[GGA-PBEsol] NaSrSb (space group F-43m): Poisson's ratio (Hill average) = 0.267, longitudinal speed of sound in a polycrystal = 3.562 km/s, transverse speed of sound in a polycrystal = 2.007 km/s, elastic Debye temperature = 201.3 K
[r²SCAN] half-Heusler NbRhSn: Poisson's ratio (Hill average) = 0.318, longitudinal speed of sound in a polycrystal = 5.449 km/s, transverse speed of sound in a polycrystal = 2.814 km/s, elastic Debye temperature = 348.1 K
[GGA-PBEsol] cubic NSc₆Sn₂ (space group Fm3̄m, #225): Poisson's ratio (Hill average) = 0.282, longitudinal speed of sound in a polycrystal = 5.445 km/s, transverse speed of sound in a polycrystal = 2.998 km/s, elastic Debye temperature = 369.7 K
[DFT-LDA] cubic AsNbRu (space group F4̄3m, #216): Poisson's ratio (Hill average) = 0.345, longitudinal speed of sound in a polycrystal = 5.896 km/s, transverse speed of sound in a polycrystal = 2.868 km/s, elastic Debye temperature = 375.0 K
[PET-OMAD-S (machine-learned potential)] alpha-Al: Poisson's ratio (Hill average) = 0.302, longitudinal speed of sound in a polycrystal = 6.884 km/s, transverse speed of sound in a polycrystal = 3.668 km/s, elastic Debye temperature = 482.4 K [measured: Poisson's ratio 0.33 (fcc), longitudinal speed of sound 6300 m/s (typical value), transverse speed of sound 3100 m/s, or 3.1 km/s (fcc, 293 K), Debye temperature 375 K]
[AM05] MgTiF6 (space group Fm-3m): Poisson's ratio (Hill average) = 0.281, longitudinal speed of sound in a polycrystal = 7.055 km/s, transverse speed of sound in a polycrystal = 3.891 km/s, elastic Debye temperature = 530.5 K
[GGA-PBEsol] MoRh2 (space group Immm): Poisson's ratio (Hill average) = 0.298, longitudinal speed of sound in a polycrystal = 6.362 km/s, transverse speed of sound in a polycrystal = 3.411 km/s, elastic Debye temperature = 470.3 K
[PET-OMAD-S (machine-learned potential)] beta-GaN: Poisson's ratio (Hill average) = 0.265, longitudinal speed of sound in a polycrystal = 7.156 km/s, transverse speed of sound in a polycrystal = 4.046 km/s, elastic Debye temperature = 595.6 K [measured: GaN (P63mc): Poisson's ratio 0.18 (single crystal, 298 K), longitudinal speed of sound 7.799 km/s (single crystal, average of measured single-crystal elastic constants), transverse speed of sound 4.44 km/s (from the single-crystal elastic constants); GaN (wurtzite, P63mc): Debye temperature 600 K]